Simulation summary

Formula & Space group & Case & Theory & Remark & Result & experiment \\
\hline
CrFeTeO6 & Cmmm & - & HSE06 hybrid DFT & - & calculated energy band gap 3.0 eV & - \\
Be2Mn & P63/mmc & - & r2SCAN meta-GGA & - & ρ_calc 4.32 g/cc; energy relative to competing phases -116 meV per atom; cohesive energy of the solid 3.85 eV atom⁻¹; DOS(EF) 0.19 per eV per atom & density 4.494 g/cm³ (X-ray density) \\
GaY3O6(110) surface & Cmc21 & - & r2SCAN meta-GGA & - & E_surf 1.1 J/m2 & - \\
Bi4Hg3Sb2 & P-3m1 & - & HSE06 hybrid DFT & - & calculated energy band gap 0.0 eV & - \\
chalcopyrite magnesium silicon arsenide & - & nonmagnetic calculation & r2SCAN+rVV10 & - & calculated energy band gap 1.4 eV & MgSiAs2 (I-42d): band gap 1.83 eV \\
TcSrO3 & Pnma & - & r2SCAN meta-GGA & - & magnetic moment 0.0 μB per atom & - \\
HgCu4Th & F-43m & - & r2SCAN meta-GGA & not an altermagnet & transport spin polarization for the optimal current direction 0.00 %; max. AM spin splitting 0.00 eV; avg. altermagnetic splitting ΔE_avg 0.000 eV & - \\
LaZrTa3O11 & C2 & (111) surface & r2SCAN meta-GGA & - & E_surf 1.2 J/m2 & - \\
C2N2S3 & Pnma & - & r2SCAN+rVV10 & - & ΔHf 0.4 eV atom⁻¹ & - \\
AlNiNb(010) surface & Imma & - & r2SCAN meta-GGA & - & E_surf 2.6 J/m2 & - \\
ZrTe (zirconium monotelluride) & P-6m2 & - & r2SCAN meta-GGA & - & mean atomic volume 24 Å3/atom & volume 23.68 Å³/atom (diffraction) \\
TiMnSm2O6 & P21/c & - & r2SCAN+U & 4f moments left out & magnetic moment 0.0 μB per atom & - \\